Calculations on orthorhombic dibarium silicide (Pnma, #62) with DFT-r2SCAN yield a mean electron effective mass of 0.33 electron masses.
With DFT-r2SCAN, we obtain for cubic Ba1 Cr1 H3 (Pm3̄m, #221) a volume of 13.7 Å³ per atom.
Calculations on monoclinic Cs1 F1 O2 Se1 (P2₁/m, #11) with DFT-HSE06 yield a calculated least direct gap of 4.91 eV.
Calculations on hexagonal Cd1 Li5 (P6̄2m, #189) with DFT-r2SCAN yield a density of 2.14 g/cm³, an energy above competing phases of 0 meV/atom, a cohesive energy of 1.61 eV/atom and a states at Fermi level of 0.39 per eV per atom.
With r²SCAN+rVV10, we obtain for orthorhombic Br4 Cl3 F1 (Amm2, #38) a volume of 26.5 Å³ per atom.
With r²SCAN+rVV10, we obtain for orthorhombic Nb9 Pd1 (Cmmm, #65) a spin polarisation of the current, negative for the minority spin of 0.0 %, a root-mean-square Fermi velocity of 4.91 10⁵ m/s, a lowest plasma frequency of any direction of 4.27 eV, a resistivity times mean free path of 6.6 10⁻¹⁶ Ω m², a resistivity times mean free path, along the best axis of 4.3 10⁻¹⁶ Ω m² and a resistivity times mean free path, along the worst axis of 13.5 10⁻¹⁶ Ω m².
With r²SCAN+U, we obtain for Sr2CoMoO6 (P-1) a formation energy of -2.50 eV per atom. In experiments on Sr2CoMoO6 (I4/m), the formation enthalpy is -2423 kJ/mol (powder, 298.15 K, drop solution calorimetry).
With DFT-PBEsol, we obtain for orthorhombic B4 C2 Pa1 Th1 (Pmm2, #25) a density of 9.55 g/cm³ and a states at Fermi level of 0.36 per eV per atom.